Computed values

crystal; space group; case; theory; remark; result; experiment
MgZn2Te3; I-4m2; (100) surface, 8.7 Å film; LDA; -; calculated min. direct gap 1.830 eV; -
Mg5Sb; Cmmm; (100) surface plane, 6.6 Å film; r2SCAN+D3(BJ); -; E_vac − EF 3.80 eV; -
LaTaGe; P4/nmm; (100) surface, 6.1 Å film; optB88-vdW; -; near-Fermi-level density of states (DOS, window half-width ≈ 0.2 eV) 1.154 states/eV per atom; -
Hf2ZrNbN4; R-3m; Pb atom occupying a Zr lattice site, 1 in 4; rVV10; -; near-Fermi-level density of states (DOS, window half-width ≈ 0.4 eV) 0.343 states/eV per atom; -
theta-Al2Cu; -; Ni atom occupying an Al lattice site, 6.25% Ni; LDA; -; near-Fermi-level density of states (DOS, window half-width ≈ 0.4 eV) 0.348 states/eV per atom; -
Rb2NiAs2; Cmcm; neutral antisite Ni on the As sublattice, 30-atom cell, from the pure elements; SevenNet-l3i5 (machine-learned potential); -; E_f 2.10 eV; -
Ta5WAl2C4; P-3m1; neutral antisite C on the Al sublattice, 48-atom cell; r2SCAN; -; "average outward breathing displacement of the defect's nearest neighbours -0.025 Å; displacement d_max of the most displaced host atom 0.151 Å"; -
Pt5PdCu4; P4/mmm; -; PBEsol; without LO-TO splitting; highest-frequency Γ mode without LO–TO splitting 240 1/cm; -
PtNi3Ge2; P4mm; -; PBEsol; -; "C33 338.0 GPa; C44 2.25 GPa; polycrystalline Poisson's ratio ν (Hill average) 0.447"; -
Ga5P3As2; Imm2; -; HSE06; -; calculated VBM–CBM gap 2.01 eV; GaAs0.4P0.6 (alloy, F-43m): band gap = 2.1 eV (300 K)
BaZn2Sb2; P4/nmm; -; PBEsol; -; minimum optical phonon frequency ω_min at the Γ point (imaginary modes negative) 45.19 1/cm; -
SrCu2O3; Cmmm; Co substituting for Cu, 25% Co; r2SCAN; doubtful: the cells may be in different spin or electronic states, so their differences needn't come from the stated change; "lattice parameter along the a axis 3.936 Å; b-axis lattice constant 11.58 Å; doped-site bond distance d_avg, averaged over the 4 nearest neighbours 1.919 Å"; -